crystal  symmetry  case  method  remark  result  experiment
Co8NiAg  P3m1  Pt_Co (site 5 of 8), 12.5% Pt doping  PBEsol+DMFT  -  largest screened d-shell local moment in the paramagnetic phase 1.222 μB; largest equal-time local magnetic moment of any d shell 1.748 μB  -
IrNi3  P4/mmm  -  HISS  -  calculated Eg 0.00 eV  -
Pd4Ag5  I4/mmm  -  PBEsol+DMFT  -  largest screened d-shell local moment in the paramagnetic phase 0.000 μB; largest equal-time local magnetic moment of any d shell 0.569 μB; m*/m_band 1.024  -
Co2PtCu2  Immm  (110) surface, 6.3 Å film  hybrid DFT (HSE06)  doubtful: the cells may be in different spin or electronic states, so their differences needn't come from the stated change  net magnetization 0.86 μB/atom  -
lithium aluminum diselenide  Pna2_1  (010) surface plane, film thickness 12.4 Å  PET-OMAD-S+D3(BJ) (machine-learned potential)  -  surface energy σ 0.72 J/m²  -
Hf3ZrTiSe10  Cm  two-dimensional (2D) nanosheet, 1-layer slab  HSE06+D3  -  energy of cleavage 0.25 J/m²  -
BaLaNiRuO6  I-4  (100) surface, 11.1 Å film  DFT-PBEsol  doubtful: two programs disagree under PBEsol  net magnetization 0.39 μB/atom  -
Ni6In2SnSb  P-6m2  -  AM05  -  density of states N(E) averaged over approximately EF ± 0.4 eV 0.646 states/eV per atom  -
Hf2Ti3CN4  I4mm  O_N (site 2 of 4), 1 out of 20  r2SCAN+D3(BJ)  -  substitutional energy -1.31 eV  -
CaH2PbO2Br2  Cm  (010) surface plane, film thickness 5.8 Å  r2SCAN+rVV10  -  ionisation energy 6.66 eV  -
ZrAu2  I4/mmm  (110) surface plane, film thickness 12.5 Å  PET-MAD-S 1.6 (machine-learned potential)  -  surface energy σ 1.35 J/m²  -
ZrMo2N3  P6_3/mcm  B_N, 16.7% B doping  DFT (LDA)  -  density of states N(E) averaged over approximately EF ± 0.4 eV 0.358 states/eV per atom  -
HfZrGa2  I-4m2  (100) surface plane, film thickness 9.6 Å  DFT-PBEsol  -  WF 3.94 eV  -
Ba2IrO6  Fm-3m  -  mBEEF  doubtful: it includes the strain energy of another functional's geometry  enthalpy of formation -1.78 eV per atom  -
LiUN2  I4_1/amd  (001) surface plane, film thickness 5.5 Å  hybrid DFT (HSE06)  -  ionisation energy 3.00 eV  -
Mg5S3Se2  Immm  -  DFT (r2SCAN)  -  cell volume per atom 18.7 A^3/atom  -
Ag2HfCl6  -  Pb_Ag in a sheet, 1 out of 8  hybrid DFT (HSE06)  -  largest local spin magnetic moment μ_spin 0.160 μB  -
Cu3Sn  -  thin (001)-oriented layer, thickness: approx. 10 Å  DFT-PBEsol  -  calculated Eg 0.00 eV  -
Hf4GeSi  P4/mcc  vanadium incorporated on the Hf sublattice, 1 out of 16  DFT (r2SCAN)  -  cell length a 6.529 Å; lattice parameter c 5.218 Å; average nearest-neighbor distance at the 15-coordinate dopant site 3.139 Å; relative change in mean atomic volume -1.736 %  -
cubic niobium-three-tin  -  -  DFT-PBEsol  -  cell length a 5.256 Å  a = 5.292 Å (powder X-ray diffraction)
KAgZrF6  P312  -  WC  doubtful: it includes the strain energy of another functional's geometry  enthalpy of formation -2.95 eV per atom  -
LaYNi4Ga2  P-6m2  Co substituting for Ni (next to 3 Ga, 1 La, 3 Ni and 3 Y), 1 in 16  SevenNet-0 (machine-learned potential)  -  substitutional energy 0.46 eV  -
Sr2MnRh4Sb3  P-4m2  -  DFT-PBEsol  not the ground state  enthalpy of formation -0.58 eV per atom  -
Ru2In3Pb  Fmmm  -  PET-OMAD-S (machine-learned potential)  -  cell volume per atom 21.4 A^3/atom  -